Simulation summary

HgZn4S2Te3 (Cm, #8) by r2SCAN => direction-averaged hole mass mh (harmonic mean) 0.415 mₑ
Ge2Si (I4/mmm, #139), starting model isostructural with MoSi2 by r2SCAN-L => volume 19 Å³ per atom
InCaNaF6 (P3, #143) by HSE06 => formation energy from the elements -3.1 eV/atom
C10H12O8 (P-1, #2), pressurized to 1.5 GPa by rVV10 => volume 9 Å³ per atom [experimental value: C10H12O8 (P-1) at ambient pressure: volume 9.75 Å³/atom (110 K, diffraction)]
Ti2ScB6 (P6/mmm, #191) by PBEsol => average DOS within approximately ±0.4 eV of the Fermi level 0.197 states/eV per atom, GH 252.6 GPa, Young's modulus (Voigt–Reuss–Hill average) 561.9 GPa, second-order elastic constant C11 632.3 GPa, second-order elastic constant C12 55.63 GPa, second-order elastic constant C13 94.35 GPa
zinc monoxide (ZnO) (P3m1, #156), (0001) in-plane biaxial strain of +3.6% by TASK => direction-averaged hole mass mh (harmonic mean) 0.878 mₑ [experimental value: unstrained ZnO (wurtzite, P63mc): hole mass 0.59 m_e]
UNI, free-standing 2D crystal by PBEsol+U => net magnetization 0.7 μB per atom
RhBaSbO6 (P-31c, #163) by PBEsol => formation energy from the elements -1.6 eV/atom
Zr3WS4Se2Te2 (P3m1, #156) by r2SCAN+D3(BJ) => computed energy gap 0.0 eV
MgZnSi2O6 (P3m1) by LDA => computed energy gap 1.4 eV
RbCl2 (I4/mmm, #139), (110) in-plane biaxial strain of -1.5% by HSE06 => lattice constant a 4.597 Å, cell length c 21.35 Å, volumetric mass density 2.302 g/cm^3, average distance from each atom to its closest neighbor 2.719 Å, minimum first-shell distance around Cl 2.057 Å, longest Cl–X distance (X = first-shell neighbor) 2.853 Å
VAl4 (Im-3m) by LDA => net magnetization 0.2 μB per atom
In5Ru4Fe (P4/mmm, #123), pressurized to 5 GPa by MACE-MPA-0 (machine-learned potential) => volume 16 Å³ per atom
Zn2MgO3 (P3m1, #156), [11-20] axis strained uniaxially by +2.4% by r2SCAN => computed energy gap 1.7 eV [experimental value: Zn2MgO3 (alloy, P63mc): band gap 3.99 eV (film, optical transmission)]
Ru3IrZr2 (R-3m, #166), under biaxial strain of +1.5% in the (0001) plane, other dimensions fixed by PBEsol => strain-induced change in total energy 11.16 meV per atom, avg. in-plane stress (+ = tension) 7.859 GPa
HfTiZr2Ta4Ge4 (P4mm), +2% uniaxial strain along [100], other dimensions held by PBEsol => average DOS within approximately ±0.4 eV of the Fermi level 0.547 states/eV per atom, strain-induced change in total energy 4.274 meV per atom, tension-positive uniaxial stress 3.979 GPa
Ag3Ni (I4/mmm, #139) by PBEsol+SOC => computed energy gap 0.0 eV
Sc6As4TeS (C2/m, #12), [001] axis strained uniaxially by +2% by r2SCAN+D3(BJ)-ATM => volume 21 Å³ per atom
BaSrTiS4 (I4mm) by TASK (remark: doubtful) => electron band mass 0.23 mₑ
C8H9BrN2O3 (P-1, #2) by rVV10 => volume 10 Å³ per atom [experimental value: volume 10.96 Å³/atom (298 K, diffraction)]
MoSiGe (P3212, #153), (11-20) in-plane biaxial strain of -0.75% by r2SCAN => lattice constant a 4.673 Å, cell length c 6.629 Å, volumetric mass density 7.770 g/cm^3, average distance from each atom to its closest neighbor 2.584 Å, minimum first-shell distance around Ge 2.580 Å, longest Ge–X distance (X = first-shell neighbor) 2.752 Å
SrPdSn2 (Cmcm) by HSEsol => K0 67 GPa
Bi3Cd4Na (P4/mmm, #123) by HSE06 (remark: doubtful: it includes the strain energy of another functional's geometry) => formation energy from the elements -0.1 eV/atom
scheelite zirconium orthogermanate, under +6.75% shear between [100] and [001] by mBJ (remark: doubtful) => electron band mass 1.51 mₑ